DFT results

| crystal | space group | case | functional | remark | result | lab value |
|---|---|---|---|---|---|---|
| 3R-tungsten(IV) sulfide | - | 2D slab, 4 ML | PBE+D3(BJ) | doubtful | valence band maximum below the vacuum level 4.91 eV | WS2 (R3m): ionisation energy 5.74 eV (film, 1 layer) |
| rhombohedral BiScO3 | R3c | - | MACE-MPA-0 (machine-learned potential) | - | cell volume per atom 14.2 Å³/atom | BiScO3 (C2): volume 13.73 Å³/atom (diffraction) |
| tetragonal Al4CuRu | P4/mmm | (101)-oriented surface, 13.4 Å slab | SevenNet-0 (machine-learned potential) | - | specific surface energy 1.08 J m⁻² | - |
| rhombohedral PdCo3GeSi3 | R3 | - | PET-OMat-S (machine-learned potential) | - | GH 71.71 GPa; Hill-averaged Young's modulus 190.1 GPa; second-order elastic constant C11 276.6 GPa; second-order elastic constant C12 132.9 GPa; second-order elastic constant C13 129.0 GPa; second-order elastic constant C33 297.4 GPa | - |
| chalcopyrite cadmium germanium diphosphide | I-42d | (110)-oriented surface, 4.0 Å slab | HSE06@PBE | - | calculated VBM–CBM gap 1.92 eV | bulk CdGeP2 (I-42d): band gap 1.7 eV (single crystal, absorption edge and electroreflectance) |
| PbSnSSe | R3m | neutral Se vacancy, 28-atom cell, from the pure elements | DFT-PBE | - | energy of formation 2.16 eV | - |
| TaGa3 | I4/mmm | - | DFT-PBE | - | cell volume per atom 16.1 Å³/atom | volume 16.05 Å³/atom (diffraction) |
| monoclinic GeSi2 | C2/m | (001)-oriented surface, H-passivated thin film, t = 10.1 Å | optB86b-vdW | doubtful: it includes the strain energy of another functional's geometry | γ (relative to bulk and molecular H2) 0.536 J m⁻² | - |
| orthorhombic ordered ZnS0.4Se0.2Te0.4 | Imm2 | (010)-oriented surface, 4.1 Å slab | DFT-PBE | - | calculated smallest direct gap 1.663 eV | - |
| monoclinic NiCoHfSi2 | C2/m | neutral missing nickel atom (v(Ni)), supercell size: 30 atoms | vdW-DF-cx | - | mean density of states in a window of roughly ±0.4 eV centred on EF 0.585 states/eV per atom | - |
| trigonal ordered W0.5Mo0.5S0.5Se1.5 | P3m1 | neutral selenium antisite on the sulfur site (Se(S)), pure-element reservoirs, 24-atom supercell | PBE+D3(BJ) | - | energy of formation 0.54 eV | - |
| monoclinic ordered Ge1.5Sn0.5SiN4 | Pm | - | PW91 | doubtful: it includes the strain energy of another functional's geometry | enthalpy of formation -0.30 eV/atom | - |
| monoclinic Lu3YO6 | Cm | - | DFT-r2SCAN | - | conduction-band effective mass 0.45 m_e | - |
| cubic boron monophosphide | - | - | DFT-PBEsol | - | length of lattice vector a 4.521 Å; D_calc 3.003 g/cm3; nearest-neighbor distance averaged over all atoms 1.958 Å; min. internuclear distance 1.958 Å | a = 4.54 Å (zincblende, 298 K), density 2.97 g/cm³ (sphalerite, theoretical (X-ray) density) |
| cubic Al4RhRu3 | Im-3m | neutral missing ruthenium atom (v(Ru)), supercell size: 32 atoms | DFT-PBEsol | - | mean density of states in a window of roughly ±0.4 eV centred on EF 0.620 states/eV per atom | - |
| orthorhombic germanium(II) sulfide | Pnma | 2D slab, 2 ML | DFT (LDA) | - | harmonic average of the effective mass of holes over crystal directions 1.405 m_e | - |
| parkerite-type Bi2Rh3S2 | - | tin replacing bismuth (Sn(Bi)) (site 1 of 2), 25% Sn doping | DFT-PBE | - | mean density of states in a window of roughly ±0.4 eV centred on EF 0.516 states/eV per atom | - |
| zinc blende scandium(III) nitride | - | aluminum replacing scandium (Al(Sc)), site fraction 1/16 | DFT-r2SCAN | - | length of lattice vector a 4.841 Å; mean dopant-site bond length (CN = 4) 1.948 Å; relative change in mean atomic volume -1.909 % | - |
| BaSr3Ca2Mo2O12 | P-4m2 | - | DFT-PBE | doubtful | harmonic average of the effective mass of holes over crystal directions 1.669 m_e | - |
| monoclinic ordered AlP0.5As0.25Sb0.25 | Cm | (010)-oriented surface, 4.1 Å slab | r²SCAN+rVV10 | - | conduction band minimum below the vacuum level 3.67 eV | - |
| rhombohedral ordered Mg0.5Zn0.5O | R3m | (11-20)-oriented surface, 9.7 Å slab | HSE06@PBE | - | valence band maximum below the vacuum level 7.01 eV | - |
| ordered Al0.25Ga0.75Te | - | 2D slab | DFT-r2SCAN | - | enthalpy of formation -0.37 eV/atom | - |
| tetragonal NiCo2Si6 | I4/mmm | (100)-oriented surface, 5.7 Å slab | DFT-PBEsol | - | vacuum work function 4.96 eV | - |
| rhombohedral ordered Cd0.5Zn0.5Se | R3m | (11-20)-oriented surface, 4.1 Å slab | AM05 | - | valence band maximum below the vacuum level 5.85 eV | - |
| monoclinic VInNa4O6 | Cm | - | PET-OMAD-S+D3(BJ) (machine-learned potential) | - | elastic Debye temperature θD 340.4 K | - |
| hexagonal SnNaN | P63mc | indium replacing tin (In(Sn)), site fraction 1/8 | PET-OMat-S (machine-learned potential) | - | substitution energy 0.63 eV | - |
| half-Heusler NiTiSi | - | (110)-oriented surface, 9.9 Å slab | DFT-PBE | - | valence band maximum below the vacuum level 4.12 eV | - |
| orthorhombic CrB4 (chromium tetraboride) | Immm | (110)-oriented surface, 9.7 Å slab | DFT (LDA) | - | mean density of states in a window of roughly ±0.2 eV centred on EF 0.328 states/eV per atom | - |
| tetragonal NiCoV2Ge2 | P-4m2 | - | DFT-r2SCAN | - | calculated VBM–CBM gap 0.00 eV | - |
| monoclinic ScYN2 | C2/m | - | PW91 | doubtful: it includes the strain energy of another functional's geometry | enthalpy of formation -1.83 eV/atom | - |
| orthorhombic VTiSi4 | Amm2 | - | MACE-MPA-0 (machine-learned potential) | - | compression modulus 126 GPa | - |
| VS2 | - | Hf substituting for V in a sheet, 1 in 12 | DFT-r2SCAN | - | mean density of states in a window of roughly ±0.4 eV centred on EF 0.396 states/eV per atom; electron spin polarization in an energy window around EF 19.33 %; maximum site-projected spin moment 0.811 μB | - |